DFT results

formula  space group  case  experiment  method  remark  result
tetragonal Sr2MnFeO6  P4/mmm, No. 123  +0.75% shear strain between [110] and [001]  -  DFT (PBE)  -  calculated electronic band gap 0.00 eV
alpha-SnS  Pnma, No. 62  -  band gap = 1.01 eV (powder, diffuse reflectance spectroscopy)  HSE06 hybrid DFT  -  calculated electronic band gap 1.44 eV
orthorhombic MnCo2Ni  Pmm2, No. 25  -  -  DFT-LDA  -  density of electronic states g(E) within roughly 0.2 eV on either side of the Fermi level 1.627 states/eV per atom; Fermi-surface average of vF 1.677 10⁵ m/s; spin polarization ratio near the Fermi energy 21.43 %; maximum local spin moment 1.952 μ_B
zinc-blende Si0.5Ge0.5  -  +1.2% biaxial strain in the (110) plane  Si0.5Ge0.5 (alloy, amorphous): optical gap = 1.45 eV (film, hydrogenated a-Si,Ge:H, about 50 at.% Ge, glow discharge, Tauc plot)  DFT (PBE)  -  calculated electronic band gap 0.55 eV
rhombohedral LuInGa2O6  R3, No. 146  -  -  MACE-MPA-0 (machine-learned potential)  -  elastic tensor component C44 62.64 GPa; VRH Poisson's ratio 0.309; vL (polycrystal) 5.678 km s⁻¹; S-wave velocity of the polycrystalline material 2.984 km s⁻¹; Debye temperature derived from elastic moduli 440.0 K
tetragonal Ta5Ge3  I4/mcm, No. 140  +1% biaxial strain in the (001) plane  -  r2SCAN meta-GGA  -  density of electronic states g(E) within roughly 0.4 eV on either side of the Fermi level 0.353 states/eV per atom; strain-induced change in total energy 3.875 meV atom⁻¹; mean in-plane stress (negative in compression) 3.749 GPa
21R-SiC  R3m, No. 160  +1.5% uniaxial strain along [0001]  -  SevenNet-0 (machine-learned potential)  -  strain-induced change in total energy 2.821 meV atom⁻¹; σ_uniaxial (tensile > 0) 5.729 GPa
HfNI  -  sheet, +2% biaxial strain in its plane  -  DFT (PBE)  without LO-TO splitting  maximum zone-center phonon frequency (no LO-TO splitting) 667 cm-1